Computed values

Compound & Space group & Case & Theory & Remark & Result & lab value \\
\hline
AuZn & #187 & - & r2SCAN meta-GGA & - & volume per atom 18 A^3/atom & AuZn (Pm-3m): volume 15.58 Å³/atom (diffraction) \\
Sr$_{4}$BiMoH$_{4}$ & #65 & - & r2SCAN meta-GGA & doubtful: the cell and its end members may not have kept one structure & energy relative to the composition-weighted average of Sr$_{2}$BiH$_{2}$ and Sr$_{2}$MoH$_{2}$ in their I4/mmm forms -42.44 meV/atom & - \\
HfPd2Ag & I4/mmm & on the lattice of HfPd2Cu & r2SCAN meta-GGA & - & lowest optical-branch frequency at the BZ center (negative for an imaginary mode) 130.3 1/cm & - \\
Sr$_{3}$MgO & #221 & - & r2SCAN meta-GGA & - & volume per atom 30 A^3/atom & - \\
La$_{2}$CF$_{2}$ & #164 & - & HISS+SOC & - & m$_{e}$* 0.61 mₑ & - \\
Ga2Al3N5 & R3m & - & PET-OMAD-S (machine-learned potential) & - & volume per atom 11 A^3/atom & - \\
GaAl$_{4}$N$_{2}$P$_{3}$ & #119 & - & r2SCAN meta-GGA & - & ΔH$_{f}$ -0.8 eV/atom & - \\
Ti5Ag3 & P-4m2 & - & DFT (PBEsol) & - & lowest optical-branch frequency at the BZ center (negative for an imaginary mode) 102.3 1/cm & - \\
LaSnSiSb & Pmmm & - & r2SCAN meta-GGA & - & ρ$_{calc}$ 6.624 g/cm³; average nearest-neighbour interatomic distance 3.237 angstrom; avg. distance from Sn to its 12 NNs 3.311 angstrom; avg. distance from Si to its 12 NNs 3.311 angstrom & - \\
VNi & #65 & - & HISS & doubtful: it relaxed to a cell whose proportions differ from the given one's by over 8%; without LO-TO splitting & highest optical phonon frequency at Γ 332 1/cm & - \\
K2MgCdBi2 & P-4m2 & - & DFT (PBEsol) & - & lowest optical-branch frequency at the BZ center (negative for an imaginary mode) 39.02 1/cm & - \\
In3Sc2Os & P4/mmm & - & HSE06 hybrid DFT & without LO-TO splitting & highest optical phonon frequency at Γ 308 1/cm & - \\
NbWMo2 & Imm2 & - & DFT (PBEsol) & - & average DOS within approximately ±0.2 eV of the Fermi level 0.465 states/eV per atom; Fermi-surface average of v$_{F}$ 7.456 10⁵ m/s; arithmetic mean of the Voigt and Reuss shear moduli 118.2 GPa; aggregate Young's modulus Y (VRH) 308.9 GPa; free-carrier plasma energy averaged over all directions 7.504 eV; ρ$_{0λ}$ averaged over transport directions 7.911 10⁻¹⁶ Ω m² & - \\
Al$_{2}$CO & #166 & biaxial ε$_{∥}$ = +1%, (11$\bar{2}$0) plane & LMBJ & - & calculated E$_{g}$^dir 1.734 eV & - \\
Sr$_{2}$H$_{2}$BrI & #99 & - & r2SCAN meta-GGA & - & ΔH$_{f}$ -1.6 eV/atom & - \\
PtPdSi & #216 & - & SCAN & - & ΔH$_{f}$ -0.8 eV/atom & - \\
Hf$_{4}$SnC$_{2}$As & #187 & - & r2SCAN meta-GGA & - & calculated E$_{g}$ 0.0 eV & - \\
La$_{6}$As$_{2}$Se$_{3}$S & #5 & lattice fixed to that of La$_{6}$P$_{2}$Se$_{3}$S & DFT (PBEsol) & - & lowest optical-branch frequency at the BZ center (negative for an imaginary mode) 78.53 1/cm & - \\
NaIn2GaI4 & P2/m & - & evGW0@PBEsol & - & calculated E$_{g}$ 2.1 eV & - \\
CsRbBi$_{2}$S$_{4}$ & #5 & - & DFT (PBEsol) & - & arithmetic mean of the Voigt and Reuss shear moduli 7.60 GPa; aggregate Young's modulus Y (VRH) 19.44 GPa; Poisson's ratio (Voigt–Reuss–Hill average) 0.279; longitudinal wave velocity of the polycrystalline aggregate 2.325 km/s; transverse elastic wave velocity in the polycrystal 1.287 km/s & - \\
RbNaPtF$_{6}$ & #149 & - & HSE06 hybrid DFT & without LO-TO splitting & highest optical phonon frequency at Γ 604 1/cm & - \\
ScAl$_{3}$N$_{4}$ & #38 & P = 20 GPa & DFT (PBEsol) & - & lowest optical-branch frequency at the BZ center (negative for an imaginary mode) 157.6 1/cm; direction-averaged lattice contribution to the thermal conductivity at 300 K 76.72 W m⁻¹ K⁻¹; κ$_{l}$,avg (300 K, no isotope scattering) 76.78 W m⁻¹ K⁻¹ & - \\
HfZrSn & #107 & - & OFR2 & - & average DOS within approximately ±0.2 eV of the Fermi level 0.515 states/eV per atom; Fermi-surface average of v$_{F}$ 3.085 10⁵ m/s & - \\
CaS2 & I4/mcm & - & DFT (PBEsol) & - & ΔH$_{f}$ -1.5 eV/atom & - \\
ZrSi & Fm-3m & - & RPA@r²SCAN & - & ΔH$_{f}$ -0.7 eV/atom & ZrSi (phase not stated): formation enthalpy -155 kJ/mol, or -0.802 eV/atom (298 K) \\
Fe$_{2}$BiSbO$_{8}$ & #71 & - & r²SCAN+SOC & - & magnetic moment 0.0 μ_B/atom & - \\
Ga$_{3}$AlN$_{2}$P$_{2}$ & #156 & - & HSE06 hybrid DFT & - & bulk elastic modulus 121 GPa & - \\
TiCu & #47 & lattice fixed to that of TiIr & PBEsol+SOC & - & average DOS within approximately ±0.4 eV of the Fermi level 1.234 states/eV per atom; largest atomic spin magnetic moment 0.616 μ_B; magnitude of the largest atomic orbital magnetic moment 0.008 μ_B & - \\
CoPdAgIn & Pmmm & on the lattice of PtPdAgIn & HSE06 hybrid DFT & - & average DOS within approximately ±0.2 eV of the Fermi level 0.314 states/eV per atom; electron spin polarization in an energy window around E$_{F}$ -1.45 %; largest atomic spin magnetic moment 2.062 μ_B & - \\
Zr$_{3}$S$_{5}$Te & #156 & P = 6 GPa & HSE06+D3(BJ) & - & average DOS within approximately ±0.2 eV of the Fermi level 0.167 states/eV per atom & - \\
NaInSeTe & #160 & - & DFT (PBEsol) & - & m$_{e}$* 0.11 mₑ & - \\
PdGe & #129 & - & HSE06 hybrid DFT & - & volume per atom 16 A^3/atom & PdGe (Pnma): volume 15.75 Å³/atom (diffraction) \\